Relaxed structures from a DFT study of interstitial P in ZrSiO4 (I41/amd)

They can include metastable forms and reference structures, such as a clean host or a free molecule. Learned potentials proposed many of the starting structures, and made any amorphous part.

A periodic cell (O64PSi16Zr16, charge -3), relaxed in r2SCAN with forces of up to 0.18 eV/Å left:
97
Lattice="6.6226 -6.6226 5.988 6.6226 6.6226 5.988 -6.6226 -6.6226 5.988" pbc="T T T"
P 1.712 0.32 1.966
O -1.193 -1.594 2.683
O 1.213 -2.127 2.752
Zr 3.255 1.604 3.658
Si 0.024 -1.717 3.757
O 3.343 -2.866 4.154
O 3.451 -0.447 4.238
O 0.106 -0.453 4.786
O -0.114 -2.88 4.888
Zr -0.081 -4.964 5.262
Si 3.354 -1.683 5.254
O -4.521 -4.858 5.543
O -2.158 -4.985 5.612
O 4.404 -4.813 5.55
O 2.017 -4.947 5.664
O 2.075 1.594 5.686
O 4.532 1.626 5.708
O 2.109 -1.698 6.304
O 4.55 -1.702 6.353
Si 3.267 -4.961 6.7
Zr 0.003 -1.651 6.739
Zr 6.643 -1.675 6.749
Si 3.3 1.624 6.741
Si -3.38 -5.102 6.788
Zr 6.692 5.067 6.777
O 5.992 -6.046 6.945
O 6.55 2.869 7.136
O 0.077 -6.176 7.183
O -0.069 -3.744 7.185
O 6.624 -3.735 7.155
O 6.626 0.427 7.18
O 3.265 -6.199 7.758
O -2.495 -6.147 7.807
O 3.303 -3.767 7.8
O -3.302 -3.747 7.771
O 3.301 0.402 7.82
O 3.286 2.858 7.803
Zr 3.343 -8.29 8.211
Zr -3.3 -8.219 8.242
Si 6.628 -5.019 8.221
Zr 3.325 -1.678 8.239
Si 6.595 1.672 8.226
Si -0.039 -4.961 8.265
O 1.231 -1.697 8.648
O -1.166 -8.326 8.657
O 1.26 -8.276 8.674
O -1.206 -1.619 8.676
O 5.414 -1.641 8.667
O 7.845 -1.636 8.693
O 1.227 -4.958 9.296
O 5.38 -5.046 9.315
O 5.375 1.663 9.296
O 7.804 1.655 9.309
O -1.178 -4.837 9.414
O 7.674 -4.412 9.505
Si 0.032 -8.267 9.738
Zr 3.314 -4.997 9.714
Si 0.024 -1.65 9.739
Zr 9.884 1.677 9.704
Si 6.616 -1.637 9.757
Zr 3.273 1.653 9.76
O 3.364 -9.475 10.124
O 3.393 -2.917 10.103
O 9.961 -2.875 10.141
O 3.306 -7.063 10.154
O 3.279 -0.49 10.177
O 9.943 -0.431 10.179
O 0.006 -9.48 10.808
O 0.015 -7.047 10.805
O 0.002 -2.841 10.822
O 0.1 -0.415 10.785
O 6.624 -0.395 10.804
O 6.479 -2.774 10.903
Zr -0.076 -11.57 11.223
Si 3.325 -8.285 11.223
Zr -0.029 -4.922 11.242
Zr 6.617 -4.906 11.202
Si 3.325 -1.742 11.22
Si 9.95 -1.674 11.226
O 2.085 -4.977 11.651
O 4.518 -4.992 11.654
O 2.101 -1.949 12.234
O 2.1 -8.297 12.29
O 4.536 -8.247 12.303
O 4.526 -1.68 12.302
O 8.711 -1.688 12.282
O 11.158 -1.693 12.307
Si 3.302 -4.985 12.728
Zr 6.604 -1.633 12.751
O 6.619 -3.751 13.148
O 6.608 -6.208 13.15
O 3.276 -6.22 13.788
O 3.344 -3.784 13.813
Zr 3.319 -8.328 14.234
Si 6.606 -4.979 14.206
O 5.388 -4.992 15.279
O 7.83 -4.967 15.252

A periodic cell (O64PSi16Zr16, charge -1), relaxed in r2SCAN with forces of up to 0.32 eV/Å left:
97
Lattice="6.6226 -6.6226 5.988 6.6226 6.6226 5.988 -6.6226 -6.6226 5.988" pbc="T T T"
P 1.163 0.315 1.262
O -1.182 -1.674 2.664
O 1.267 -2.025 2.758
Si 0.029 -1.728 3.747
Zr 3.277 1.689 3.79
O 3.252 -0.433 4.109
O 3.362 -2.866 4.158
O 0.077 -0.457 4.765
O -0.068 -2.9 4.871
Zr 0.031 -4.984 5.236
Si 3.312 -1.637 5.215
O -4.383 -4.56 5.517
O 4.471 -4.843 5.579
O -2.021 -4.983 5.67
O 2.08 -4.968 5.67
O 2.105 1.63 5.71
O 4.529 1.624 5.655
O 2.097 -1.673 6.294
O 4.529 -1.603 6.29
Si 3.323 -4.951 6.717
Si -3.275 -4.842 6.666
Zr 0.003 -1.672 6.724
Zr 6.622 -1.689 6.724
Zr 6.581 4.888 6.715
Si 3.333 1.636 6.756
O 5.899 -6.128 7.072
O 6.594 2.801 7.127
O 0.015 -6.208 7.167
O 0.005 -3.763 7.184
O 6.545 -3.705 7.207
O 6.651 0.392 7.163
O -3.447 -6.185 7.65
O 3.278 -6.175 7.79
O -3.254 -3.746 7.846
O 3.332 -3.745 7.801
O 3.344 0.418 7.822
O 3.33 2.864 7.81
Zr -3.327 -8.393 8.212
Zr 3.331 -8.267 8.227
Si -0.008 -4.992 8.239
Zr 3.315 -1.659 8.226
Si 6.642 1.616 8.231
Si 6.643 -4.935 8.295
O -1.224 -1.68 8.631
O -1.228 -8.288 8.661
O 1.225 -8.31 8.666
O 1.223 -1.694 8.652
O 7.844 -1.684 8.682
O 5.398 -1.626 8.664
O -1.253 -5.034 9.281
O 1.212 -4.98 9.311
O 5.424 1.629 9.3
O 7.865 1.637 9.297
O 5.419 -4.976 9.379
O 7.811 -4.644 9.49
Si -0.001 -8.316 9.732
Zr 3.328 -4.968 9.721
Si -0.012 -1.699 9.711
Si 6.611 -1.659 9.743
Zr 3.329 1.687 9.716
Zr 9.965 1.653 9.735
O 3.42 -9.437 10.085
O 3.392 -2.883 10.103
O 3.301 -7.035 10.151
O 9.948 -2.874 10.165
O 3.251 -0.436 10.219
O 9.935 -0.443 10.168
O -0.015 -9.523 10.807
O 0.009 -7.082 10.789
O -0.046 -2.94 10.757
O -0.035 -0.496 10.779
O 6.637 -0.429 10.799
O 6.539 -2.839 10.86
Si 3.325 -8.267 11.208
Zr 0.007 -5.006 11.22
Si 3.323 -1.712 11.225
Si 9.911 -1.662 11.236
Zr 0.015 -11.645 11.313
Zr 6.622 -4.956 11.257
O 2.095 -4.974 11.653
O 4.529 -4.991 11.66
O 2.103 -8.303 12.282
O 4.532 -8.266 12.292
O 2.138 -1.997 12.278
O 8.685 -1.662 12.293
O 11.105 -1.729 12.315
O 4.532 -1.641 12.312
Si 3.314 -5.003 12.721
Zr 6.611 -1.67 12.736
O 6.635 -6.218 13.14
O 6.627 -3.772 13.177
O 3.288 -6.224 13.784
O 3.387 -3.811 13.823
Zr 3.309 -8.27 14.224
Si 6.639 -5.012 14.236
O 5.411 -5.039 15.283
O 7.873 -5.026 15.278

A periodic cell (O64PSi16Zr16, charge +1), relaxed in r2SCAN with forces of up to 0.41 eV/Å left:
97
Lattice="6.6226 -6.6226 5.988 6.6226 6.6226 5.988 -6.6226 -6.6226 5.988" pbc="T T T"
P 1.328 0.373 1.256
O -1.203 -1.67 2.666
O 1.247 -1.695 2.698
Si 0.003 -1.645 3.751
Zr 3.319 1.694 3.835
O 3.299 -0.424 4.146
O 3.32 -2.869 4.153
O -0.009 -2.86 4.825
O 0.03 -0.404 4.8
Zr 0.008 -4.937 5.235
Si 3.313 -1.639 5.226
O -2.143 -4.913 5.595
O 4.437 -4.887 5.586
O 2.049 -4.971 5.669
O 2.122 1.639 5.71
O 4.558 1.66 5.677
O -4.661 -5.19 5.963
O 2.099 -1.658 6.303
O 4.54 -1.641 6.292
Si 3.275 -4.963 6.727
Zr 0.008 -1.625 6.732
Zr 6.631 -1.616 6.741
Zr 6.627 4.909 6.681
Si -3.193 -4.912 6.776
Si 3.347 1.648 6.753
O 6.158 -6.064 7.045
O 6.64 2.862 7.134
O -0.041 -6.151 7.155
O -0.03 -3.724 7.16
O 6.603 -3.682 7.15
O 6.647 0.446 7.157
O -3.244 -6.211 7.771
O 3.321 -6.187 7.788
O 3.317 -3.752 7.791
O -3.267 -3.735 7.837
O 3.347 0.429 7.826
O 3.331 2.865 7.824
Zr -3.258 -8.4 8.223
Zr 3.328 -8.277 8.23
Si -0.001 -4.939 8.237
Zr 3.327 -1.682 8.22
Si 6.631 1.663 8.219
Si 6.695 -4.838 8.299
O 1.241 -1.659 8.65
O -1.205 -8.267 8.663
O 1.238 -8.236 8.651
O -1.209 -1.6 8.65
O 5.414 -1.604 8.652
O 7.854 -1.641 8.683
O -1.223 -4.956 9.309
O 1.235 -4.95 9.288
O 5.446 -4.945 9.336
O 5.405 1.668 9.281
O 7.836 1.687 9.302
O 7.834 -4.622 9.502
Si 0.024 -8.238 9.721
Zr 3.352 -4.988 9.716
Si 0.017 -1.622 9.713
Si 6.621 -1.615 9.742
Zr 3.344 1.619 9.661
Zr 9.893 1.648 9.708
O 3.339 -7.092 10.141
O 3.423 -2.899 10.087
O 3.251 -9.558 10.193
O 9.974 -2.853 10.165
O 3.276 -0.451 10.207
O 9.945 -0.417 10.168
O 0.016 -9.467 10.783
O 0.015 -7.032 10.798
O -0.02 -2.86 10.769
O 0.039 -0.403 10.792
O 6.627 -0.378 10.795
O 6.564 -2.799 10.854
Zr -0.188 -11.497 11.152
Si 3.312 -8.302 11.228
Zr 0.034 -4.955 11.208
Si 3.357 -1.737 11.215
Si 9.941 -1.641 11.235
Zr 6.635 -4.908 11.262
O 2.113 -4.985 11.629
O 4.546 -4.984 11.657
O 2.097 -8.286 12.308
O 4.535 -8.288 12.296
O 2.174 -2.009 12.272
O 11.147 -1.675 12.309
O 4.56 -1.646 12.307
O 8.717 -1.64 12.297
Si 3.322 -4.999 12.708
Zr 6.636 -1.621 12.72
O 6.666 -6.169 13.168
O 6.661 -3.72 13.173
O 3.29 -6.206 13.791
O 3.36 -3.808 13.817
Zr 3.321 -8.254 14.233
Si 6.659 -4.949 14.228
O 5.398 -4.949 15.266
O 7.848 -4.942 15.349

A periodic cell (O64PSi16Zr16, charge +3), relaxed in r2SCAN with forces of up to 0.15 eV/Å left:
97
Lattice="6.6226 -6.6226 5.988 6.6226 6.6226 5.988 -6.6226 -6.6226 5.988" pbc="T T T"
O -1.228 -1.663 2.619
O 1.208 -1.658 2.632
Si -0.01 -1.698 3.699
Zr 3.444 1.419 3.896
O 3.24 -2.94 4.13
O 3.376 -0.557 4.199
O -0.002 -2.916 4.78
O 0.017 -0.508 4.802
Zr 0.024 -4.968 5.28
Si 3.303 -1.789 5.254
O 4.497 -5.002 5.445
O -4.613 -5.041 5.634
O 2.122 -5.011 5.673
O 2.132 1.536 5.741
O 4.57 1.613 5.719
O -2.156 -4.859 5.765
O 4.528 -1.816 6.318
O 2.089 -1.68 6.309
Si 3.425 -4.975 6.722
Zr 0.032 -1.701 6.696
Zr 6.577 -1.578 6.685
Zr 6.6 4.943 6.717
Si -3.44 -4.99 6.756
Si 3.342 1.607 6.803
O 6.548 -6.107 7.111
O -0.038 -6.193 7.202
O 0.041 -3.759 7.152
O 6.651 0.432 7.166
O 6.625 2.865 7.18
O 6.82 -3.695 7.668
O -3.267 -6.179 7.845
O 3.295 -6.241 7.768
P 5.709 -4.961 7.79
O 3.167 -3.761 7.816
O 3.337 2.843 7.838
O 3.366 0.387 7.854
Zr -3.338 -8.319 8.211
Zr 3.296 -8.312 8.211
Si 0.002 -4.955 8.242
Zr 3.27 -1.686 8.253
Si 6.609 1.65 8.258
O 1.202 -1.659 8.64
O 7.874 -1.723 8.633
O 5.397 -1.521 8.613
O -1.232 -8.357 8.687
O 1.195 -8.316 8.695
O -1.229 -1.775 8.653
Si 8.029 -3.493 8.918
O 5.459 -5.163 9.312
O 1.194 -5.017 9.336
O -1.225 -4.871 9.303
O 7.826 1.575 9.323
O 8.041 -5.04 9.432
O 5.408 1.618 9.354
Zr 3.251 -4.997 9.714
Si 0.004 -1.719 9.714
Si 6.554 -1.565 9.7
Zr 9.9 1.63 9.702
Si -0.021 -8.332 9.77
Zr 3.328 1.639 9.757
O 3.274 -9.513 10.146
O 3.313 -7.071 10.128
O 9.591 -2.961 10.066
O 3.333 -2.89 10.145
O 9.924 -0.521 10.086
O 3.318 -0.446 10.181
O 6.873 -3.065 10.287
O -0.073 -7.076 10.804
O 0.044 -2.906 10.813
O -0.037 -0.485 10.761
O 0.002 -9.533 10.883
O 6.601 -0.517 10.881
Zr -0.01 -11.68 11
Si 3.286 -8.286 11.197
Zr 6.675 -5.111 11.183
Zr 0.039 -4.959 11.248
Si 3.319 -1.675 11.231
Si 9.834 -1.723 11.183
O 2.109 -4.978 11.631
O 4.56 -4.953 11.592
O 11.106 -1.789 12.193
O 4.523 -8.308 12.273
O 2.074 -8.224 12.281
O 4.563 -1.725 12.283
O 8.649 -1.699 12.291
O 2.091 -1.649 12.297
Si 3.353 -4.931 12.67
Zr 6.609 -1.626 12.84
O 6.652 -3.758 13
O 6.601 -6.232 13.1
O 3.344 -6.163 13.741
O 2.84 -10.332 13.815
O 3.297 -3.746 13.762
Zr 3.434 -8.142 14.125
Si 6.635 -4.961 14.101
O 5.414 -4.952 15.168
O 7.84 -4.976 15.203

A periodic cell (O64PSi16Zr16, charge +5), relaxed in r2SCAN with forces of up to 0.13 eV/Å left:
97
Lattice="6.6226 -6.6226 5.988 6.6226 6.6226 5.988 -6.6226 -6.6226 5.988" pbc="T T T"
O 1.223 -1.72 2.64
O -1.221 -1.649 2.598
Si -0.01 -1.7 3.69
Zr 3.414 1.375 3.881
O 3.355 -3.011 4.155
O 3.336 -0.598 4.179
O -0.002 -2.916 4.777
O -0.009 -0.484 4.775
Zr -0.019 -4.961 5.27
Si 3.308 -1.823 5.251
O -4.534 -5.012 5.604
O 2.316 -5.016 5.554
O 2.092 1.53 5.741
O 4.534 1.598 5.687
O -2.108 -4.848 5.771
O 4.517 -1.814 6.329
O 2.08 -1.713 6.296
O 4.922 -4.827 6.477
Zr 0.029 -1.698 6.695
Zr 6.567 -1.565 6.663
Zr 6.607 4.886 6.71
Si -3.389 -4.974 6.766
Si 3.238 -4.972 6.848
Si 3.318 1.607 6.783
O 0.088 -3.768 7.132
O 6.634 0.428 7.148
O -0.01 -6.18 7.17
O 6.769 -6.148 7.151
O 6.591 2.849 7.156
O 6.815 -3.708 7.613
P 5.954 -5.016 7.717
O -3.272 -6.184 7.833
O 3.175 -6.242 7.815
O 3.36 0.397 7.845
O 3.338 2.842 7.819
O 3.097 -3.763 7.888
Zr -3.329 -8.317 8.19
Zr 3.288 -8.33 8.214
Si -0.025 -4.956 8.232
Si 6.591 1.64 8.232
Zr 3.255 -1.657 8.263
O -1.238 -1.794 8.645
O 7.859 -1.728 8.625
O 1.187 -1.614 8.642
O 5.383 -1.523 8.595
O -1.236 -8.343 8.672
O 1.19 -8.335 8.685
Si 8.067 -3.447 8.988
O 5.324 -5.128 9.067
O 1.145 -5.024 9.348
O -1.269 -4.872 9.269
O 7.822 1.583 9.285
O 7.989 -5.023 9.424
O 5.415 1.617 9.351
Zr 9.851 1.628 9.571
Zr 3.187 -4.996 9.733
Si -0.014 -1.703 9.715
Si 6.528 -1.554 9.69
Zr 3.359 1.644 9.718
Si -0.028 -8.341 9.757
O 3.281 -9.522 10.129
O 3.318 -7.077 10.127
O 3.324 -2.876 10.143
O 9.531 -2.948 10.056
O 9.971 -0.486 10.08
O 3.318 -0.426 10.178
O 6.835 -3.066 10.277
O -0.087 -7.087 10.794
O 0.033 -2.901 10.804
O -0.075 -0.466 10.775
O -0.005 -9.55 10.869
O 6.604 -0.497 10.86
Zr 0.161 -11.678 10.988
Si 3.285 -8.296 11.185
Zr 6.66 -5.107 11.199
Zr 0 -4.966 11.225
Si 3.316 -1.663 11.224
Si 9.826 -1.698 11.174
O 4.549 -4.948 11.525
O 2.081 -4.973 11.626
O 11.096 -1.765 12.188
O 4.523 -8.331 12.265
O 2.073 -8.24 12.272
O 4.56 -1.709 12.277
O 8.638 -1.688 12.277
O 2.087 -1.647 12.292
Si 3.352 -4.932 12.619
Zr 6.605 -1.626 12.834
O 6.585 -3.769 13.026
O 6.524 -6.226 13.113
O 3.358 -6.162 13.694
O 3.31 -3.76 13.733
O 2.845 -10.336 13.822
Zr 3.442 -8.151 14.094
Si 6.57 -4.967 14.131
O 7.834 -4.985 15.179
O 5.395 -4.97 15.293

A periodic cell (O64PSi16Zr16, charge -2, atomic moments summing to 0.8 μB), relaxed in r2SCAN with forces of up to 0.22 eV/Å left:
97
Lattice="6.6226 -6.6226 5.988 6.6226 6.6226 5.988 -6.6226 -6.6226 5.988" pbc="T T T"
P 1.66 0.189 1.508
O -1.194 -1.616 2.667
O 1.204 -2.119 2.761
Si 0.005 -1.741 3.757
Zr 3.345 1.674 3.768
O 3.347 -2.867 4.179
O 3.248 -0.429 4.198
O 0.094 -0.469 4.777
O -0.133 -2.899 4.893
Zr -0.066 -4.976 5.271
Si 3.305 -1.657 5.251
O -4.505 -4.603 5.481
O 4.451 -4.868 5.577
O -2.16 -5.019 5.656
O 2.037 -4.955 5.684
O 2.091 1.643 5.724
O 4.529 1.618 5.679
O 2.086 -1.703 6.325
O 4.529 -1.629 6.32
Si -3.428 -5.002 6.738
Si 3.295 -4.953 6.711
Zr -0.01 -1.657 6.739
Zr 6.628 -1.678 6.745
Zr 6.654 4.955 6.738
Si 3.321 1.638 6.763
O 6.091 -6.066 7.025
O 6.546 2.823 7.139
O 0.006 -6.178 7.203
O -0.038 -3.747 7.187
O 6.67 -3.729 7.176
O 6.641 0.407 7.181
O 3.3 -6.18 7.779
O -3.364 -3.73 7.805
O 3.343 -3.748 7.793
O 3.318 0.417 7.831
O 3.333 2.873 7.813
O -2.772 -6.066 7.959
Zr -3.34 -8.295 8.242
Zr 3.34 -8.269 8.225
Si 6.734 -4.999 8.244
Zr 3.316 -1.661 8.244
Si 6.607 1.637 8.243
Si 0.011 -4.951 8.271
O -1.203 -8.283 8.659
O 1.238 -8.285 8.675
O 1.219 -1.703 8.655
O 7.842 -1.653 8.696
O -1.223 -1.628 8.665
O 5.407 -1.623 8.661
O 1.271 -4.955 9.297
O 5.465 -5.021 9.325
O 5.39 1.636 9.317
O 7.821 1.643 9.318
O -1.143 -4.861 9.406
O 7.807 -4.599 9.502
Si 0.005 -8.267 9.732
Zr 3.374 -4.976 9.71
Si 0.003 -1.655 9.731
Zr 9.905 1.669 9.72
Si 6.608 -1.643 9.753
Zr 3.287 1.684 9.754
O 3.411 -9.439 10.1
O 3.439 -2.898 10.088
O 3.315 -7.038 10.152
O 9.974 -2.861 10.167
O 3.211 -0.468 10.206
O 9.92 -0.425 10.171
O -0.045 -9.481 10.803
O 0.008 -7.046 10.799
O -0.038 -2.864 10.804
O 0.064 -0.426 10.784
O 6.617 -0.414 10.817
O 6.516 -2.815 10.869
Zr -0.039 -11.567 11.212
Si 3.321 -8.266 11.216
Zr 0.026 -4.95 11.249
Zr 6.638 -4.938 11.218
Si 3.301 -1.741 11.225
Si 9.927 -1.646 11.238
O 2.108 -4.982 11.65
O 4.537 -4.985 11.651
O 2.102 -2.122 12.22
O 2.086 -8.276 12.272
O 4.521 -8.251 12.31
O 8.693 -1.665 12.295
O 11.136 -1.66 12.309
O 4.502 -1.614 12.313
Si 3.321 -4.987 12.726
Zr 6.589 -1.647 12.743
O 6.609 -6.205 13.139
O 6.598 -3.748 13.155
O 3.288 -6.217 13.788
O 3.381 -3.803 13.832
Zr 3.302 -8.3 14.226
Si 6.606 -4.983 14.205
O 7.836 -4.975 15.245
O 5.4 -5.002 15.292

A periodic cell (O64PSi16Zr16, atomic moments summing to 0.7 μB), relaxed in r2SCAN with forces of up to 0.19 eV/Å left:
97
Lattice="6.6226 -6.6226 5.988 6.6226 6.6226 5.988 -6.6226 -6.6226 5.988" pbc="T T T"
P 1.188 0.322 1.282
O 1.265 -1.822 2.73
O -1.193 -1.708 2.674
Si 0.015 -1.683 3.756
Zr 3.305 1.699 3.802
O 3.29 -0.417 4.118
O 3.348 -2.86 4.162
O 0.032 -0.418 4.776
O -0.007 -2.871 4.857
Zr 0.039 -4.954 5.239
Si 3.317 -1.623 5.219
O 4.494 -4.883 5.6
O -4.432 -4.717 5.59
O 2.093 -4.96 5.668
O -2.021 -4.938 5.656
O 2.112 1.642 5.704
O 4.542 1.653 5.67
O 2.103 -1.637 6.298
O 4.538 -1.606 6.291
Si -3.238 -4.854 6.693
Si 3.323 -4.948 6.727
Zr 0.011 -1.641 6.735
Zr 6.628 -1.643 6.73
Zr 6.589 4.881 6.705
Si 3.335 1.652 6.759
O 6.627 2.832 7.137
O 0.015 -6.171 7.165
O 5.996 -6.149 7.17
O 0.011 -3.73 7.182
O 6.556 -3.697 7.152
O 6.648 0.422 7.165
O -3.376 -6.189 7.679
O 3.307 -6.168 7.8
O -3.247 -3.738 7.848
O 3.331 -3.731 7.793
O 3.344 0.437 7.833
O 3.322 2.876 7.82
Zr -3.276 -8.384 8.216
Zr 3.333 -8.266 8.235
Si 0.004 -4.956 8.241
Zr 3.324 -1.649 8.23
Si 6.641 1.64 8.234
Si 6.641 -4.859 8.294
O -1.215 -1.631 8.648
O -1.21 -8.256 8.659
O 1.237 -8.265 8.662
O 1.233 -1.653 8.66
O 7.85 -1.666 8.673
O 5.411 -1.614 8.661
O -1.234 -4.996 9.294
O 1.223 -4.952 9.312
O 5.424 1.658 9.301
O 7.864 1.67 9.298
O 5.422 -4.895 9.372
O 7.817 -4.663 9.472
Si 0.016 -8.265 9.724
Zr 3.334 -4.958 9.725
Si 0.003 -1.645 9.719
Si 6.624 -1.631 9.741
Zr 3.337 1.677 9.722
Zr 9.941 1.655 9.735
O 3.359 -9.463 10.125
O 3.395 -2.874 10.101
O 3.329 -7.039 10.155
O 9.951 -2.86 10.166
O 3.27 -0.429 10.221
O 9.943 -0.428 10.167
O -0.005 -9.486 10.786
O 0.019 -7.049 10.797
O -0.032 -2.886 10.769
O -0.006 -0.436 10.8
O 6.648 -0.398 10.795
O 6.575 -2.813 10.855
Zr -0.042 -11.551 11.206
Si 3.327 -8.265 11.22
Zr 0.017 -4.973 11.219
Si 3.342 -1.709 11.226
Si 9.924 -1.647 11.236
Zr 6.625 -4.923 11.26
O 2.101 -4.967 11.653
O 4.535 -4.972 11.664
O 2.104 -8.287 12.292
O 4.54 -8.27 12.299
O 2.161 -1.982 12.288
O 11.125 -1.703 12.311
O 4.556 -1.639 12.308
O 8.705 -1.639 12.3
Si 3.319 -4.99 12.723
Zr 6.634 -1.632 12.725
O 6.639 -6.183 13.15
O 6.635 -3.734 13.172
O 3.298 -6.207 13.793
O 3.381 -3.8 13.83
Zr 3.319 -8.261 14.229
Si 6.643 -4.97 14.225
O 5.416 -4.983 15.29
O 7.855 -4.972 15.3

A periodic cell (O64PSi16Zr16, charge +2, atomic moments summing to 0.7 μB), relaxed in r2SCAN with forces of up to 0.11 eV/Å left:
97
Lattice="6.6226 -6.6226 5.988 6.6226 6.6226 5.988 -6.6226 -6.6226 5.988" pbc="T T T"
O -1.231 -1.677 2.621
O 1.214 -1.664 2.64
Si -0.012 -1.694 3.696
Zr 3.456 1.4 3.903
O 3.246 -2.954 4.134
O 3.376 -0.572 4.196
O -0.003 -2.906 4.783
O 0.006 -0.496 4.79
Zr -0.001 -4.962 5.276
Si 3.304 -1.8 5.255
O 4.422 -5.099 5.427
O -4.605 -5.034 5.649
O 2.071 -5.007 5.681
O 4.571 1.597 5.721
O -2.153 -4.854 5.772
O 2.132 1.529 5.75
O 4.522 -1.807 6.322
O 2.084 -1.681 6.302
Si 3.386 -4.989 6.714
Zr 0.033 -1.69 6.699
Zr 6.588 -1.619 6.679
Zr 6.6 4.949 6.713
Si -3.437 -4.984 6.765
Si 3.343 1.603 6.807
O 6.535 -6.152 7.145
O -0.047 -6.195 7.201
O 0.029 -3.753 7.159
O 6.646 0.413 7.167
O 6.623 2.853 7.176
P 5.761 -4.877 7.687
O -3.266 -6.185 7.847
O 3.277 -6.244 7.771
O 3.154 -3.76 7.801
O 6.908 -3.639 7.754
O 3.349 2.849 7.828
O 3.364 0.383 7.857
Zr -3.336 -8.324 8.207
Zr 3.298 -8.314 8.21
Si 0.01 -4.958 8.242
Zr 3.273 -1.686 8.253
Si 6.593 1.637 8.252
O 1.201 -1.661 8.64
O 5.399 -1.542 8.62
O -1.231 -8.35 8.681
O 1.196 -8.311 8.685
O -1.23 -1.783 8.653
O 7.9 -1.68 8.665
Si 8.079 -3.462 8.992
O 5.465 -5.07 9.26
O 1.21 -5.02 9.324
O -1.217 -4.887 9.306
O 5.39 1.619 9.348
O 7.813 1.569 9.317
O 8.061 -5.03 9.457
Zr 3.289 -4.996 9.689
Si 0.003 -1.739 9.719
Si 6.562 -1.55 9.701
Zr 9.89 1.617 9.689
Si -0.018 -8.329 9.766
Zr 3.288 1.642 9.764
O 3.28 -9.507 10.142
O 3.324 -7.068 10.125
O 9.573 -2.973 10.085
O 3.33 -2.89 10.139
O 9.922 -0.536 10.071
O 3.314 -0.448 10.181
O 6.902 -3.027 10.342
O -0.061 -7.07 10.795
O 0.045 -2.942 10.798
O -0.05 -0.543 10.792
O 0.001 -9.505 10.889
O 6.578 -0.499 10.881
Zr -0.069 -11.706 11.051
Si 3.295 -8.283 11.191
Zr 6.668 -5.098 11.17
Si 3.316 -1.678 11.227
Si 9.831 -1.718 11.184
Zr 0.052 -4.977 11.25
O 2.119 -4.982 11.618
O 4.564 -4.952 11.58
O 11.099 -1.799 12.191
O 4.533 -8.3 12.264
O 2.091 -8.229 12.283
O 2.094 -1.661 12.298
O 4.56 -1.728 12.278
O 8.647 -1.679 12.286
Si 3.355 -4.929 12.658
Zr 6.607 -1.632 12.831
O 6.637 -3.756 12.998
O 6.598 -6.227 13.103
O 3.342 -6.164 13.723
O 3.291 -3.743 13.746
O 2.893 -10.331 13.843
Zr 3.438 -8.139 14.111
Si 6.633 -4.953 14.117
O 5.383 -4.947 15.148
O 7.863 -4.927 15.174

A periodic cell (O64PSi16Zr16, charge +4, atomic moments summing to 0.7 μB), relaxed in r2SCAN with forces of up to 0.19 eV/Å left:
97
Lattice="6.6226 -6.6226 5.988 6.6226 6.6226 5.988 -6.6226 -6.6226 5.988" pbc="T T T"
O -1.227 -1.663 2.613
O 1.205 -1.663 2.624
Si -0.01 -1.695 3.695
Zr 3.443 1.391 3.893
O 3.258 -2.961 4.141
O 3.35 -0.574 4.191
O -0.008 -2.913 4.776
O 0.024 -0.498 4.797
Zr -0.037 -4.964 5.265
Si 3.308 -1.8 5.256
O -4.631 -5.034 5.641
O 2.071 -5.026 5.646
O 4.528 -4.967 5.589
O 2.131 1.532 5.741
O 4.567 1.599 5.713
O -2.177 -4.853 5.758
O 4.537 -1.784 6.31
O 2.096 -1.718 6.318
Si 3.304 -5.004 6.695
Zr 0.033 -1.705 6.693
Zr 6.582 -1.558 6.673
Zr 6.598 4.895 6.711
Si -3.455 -4.98 6.761
Si 3.343 1.603 6.801
O 6.563 -6.109 7.123
O 0.025 -3.761 7.141
O -0.059 -6.191 7.193
O 6.654 0.435 7.157
O 6.618 2.855 7.169
O 6.819 -3.692 7.684
O -3.28 -6.175 7.843
O 3.356 -6.234 7.758
O 3.314 -3.795 7.801
O 3.333 2.839 7.836
P 5.888 -4.973 7.874
O 3.357 0.386 7.856
Zr -3.339 -8.324 8.202
Zr 3.298 -8.326 8.207
Si -0.013 -4.955 8.233
Zr 3.28 -1.676 8.248
Si 6.61 1.645 8.253
O -1.227 -1.771 8.649
O 1.209 -1.67 8.639
O 7.876 -1.714 8.638
O 5.4 -1.518 8.602
O -1.235 -8.356 8.685
O 1.196 -8.312 8.686
Si 8.085 -3.446 8.994
O 5.447 -5.164 9.311
O 1.202 -5.004 9.304
O -1.229 -4.878 9.306
O 5.4 1.617 9.343
O 7.829 1.578 9.311
O 8.026 -5.02 9.435
Zr 3.242 -5 9.712
Si 0.006 -1.716 9.713
Si 6.546 -1.553 9.698
Zr 9.897 1.632 9.703
Si -0.019 -8.333 9.762
Zr 3.317 1.639 9.752
O 3.271 -9.513 10.14
O 3.314 -7.071 10.116
O 9.557 -2.96 10.071
O 3.334 -2.891 10.13
O 9.945 -0.51 10.095
O 3.316 -0.444 10.179
O 6.87 -3.052 10.3
O -0.062 -7.071 10.792
O 0.042 -2.913 10.804
O -0.041 -0.487 10.771
O 0.004 -9.53 10.882
O 6.585 -0.505 10.877
Zr -0.01 -11.676 10.993
Si 3.287 -8.284 11.188
Zr 6.684 -5.108 11.215
Zr 0.035 -4.964 11.236
Si 3.315 -1.679 11.224
Si 9.833 -1.715 11.186
O 2.107 -4.973 11.623
O 4.558 -4.952 11.585
O 11.106 -1.814 12.188
O 4.526 -8.301 12.264
O 2.078 -8.217 12.277
O 2.085 -1.66 12.29
O 4.555 -1.731 12.281
O 8.649 -1.678 12.292
Si 3.35 -4.926 12.665
Zr 6.602 -1.621 12.835
O 6.64 -3.762 13.01
O 6.594 -6.233 13.108
O 3.343 -6.153 13.742
O 2.839 -10.322 13.821
O 3.296 -3.751 13.768
Zr 3.444 -8.127 14.107
Si 6.619 -4.962 14.111
O 5.402 -4.96 15.192
O 7.828 -4.974 15.206
